Simulation summary

Q: What does DFT (r2SCAN) give for a (0 1 0)-oriented surface of Ag₂GeSSe₂ in Cmc2₁, #36 (7.1 Å thick film)?
A: The electron affinity (EA) is 4.35 eV.

Task: estimate the hybrid DFT (HSE06) result for Co-site Ni (next to 12 Co) in intermetallic Co₃Zn in P6̄m2, #187 (16.7% Ni substitution).
Answer: density of electronic states g(E) within roughly 0.4 eV on either side of the Fermi level 0.334 states/eV per atom, spin polarization near the Fermi level -34.60 %, total spin magnetic moment of the cell 10.12 μ_B and largest local spin magnetic moment μ_spin 2.142 μ_B

Q: What does hybrid DFT (HSE06) give for a (1 0 0)-oriented surface of intermetallic MoPt₄ in I4/m, #87 (15.5 Å thick film)?
A: The calculated bandgap energy is 0.00 eV.

Task: estimate the hybrid DFT (HSE06) result for a neutral Sb-on-Ni antisite defect in lanthanum nickel antimonide LaNiSb₂ in P4/nmm, #129 (32 atoms per supercell, pure elements as reference) (remark: doubtful: it includes the strain energy of another functional's geometry).
Answer: formation enthalpy 2.19 eV

Task: estimate the DFT (r2SCAN) result for the neutral Si vacancy (site 3 of 4) in tungsten molybdenum silicide W₃MoSi₈ in P4/mmm, #123 (48-atom host supercell).
Answer: density of electronic states g(E) within roughly 0.4 eV on either side of the Fermi level 0.228 states/eV per atom

Task: estimate the r2SCAN+SOC result for a neutral In vacancy in In2PBi in I-42d (32-atom cell, from the pure elements) (remark: doubtful: it includes the strain energy of another functional's geometry).
Answer: formation enthalpy 2.28 eV

Q: What does hybrid DFT (HSE06) give for a (0001)-oriented surface of intermetallic Mg₂PtAl in P6₃/mmc, #194 (12.9 Å thick film) (remark: doubtful: it includes the strain energy of another functional's geometry)?
A: The E_surf is 0.84 J m-2.

Measurements on ZnSiO3 (C2/c) find a volume of 11.05 Å³/atom (diffraction).
Task: estimate the DFT (r2SCAN) result for ZnSiO3 in R3c.
Answer: volume 8.4 Å³/atom

Q: What does MACE-MPA-0 (machine-learned potential) give for intermetallic Sc₅IrNi₄ in P4/mmm, #123?
A: The G_VRH is 48.58 GPa, the polycrystalline Young's modulus (Hill) is 128.1 GPa, the elastic stiffness constant C11 is 192.0 GPa, the elastic stiffness constant C12 is 80.74 GPa, the elastic stiffness constant C13 is 82.08 GPa and the elastic stiffness constant C33 is 186.1 GPa.

Task: estimate the DFT (r2SCAN) result for Y-site Bi in yttrium tantalum nitride YTaN₂ in Pnma, #62 (substituted fraction x = 1/8).
Answer: cell length a 5.675 Å, lattice constant b 3.245 Å, cell length c 11.04 Å, doped-site bond distance d_avg, averaged over the 7 nearest neighbours 2.560 Å and relative change in volume per atom 1.347 %

Task: estimate the rVV10 result for a nanosheet of hafnium tin platinum selenide HfSnPtSe₆ in Cm, #8 (2-layer-thick film) (remark: doubtful).
Answer: valence band maximum below the vacuum level 5.71 eV

Q: What does vdW-DF-cx give for a neutral S-on-Se antisite defect in PtSnS₃Se in C2/m, #12 (48 atoms per supercell, pure elements as reference) (remark: doubtful: it includes the strain energy of another functional's geometry)?
A: The formation enthalpy is -0.37 eV.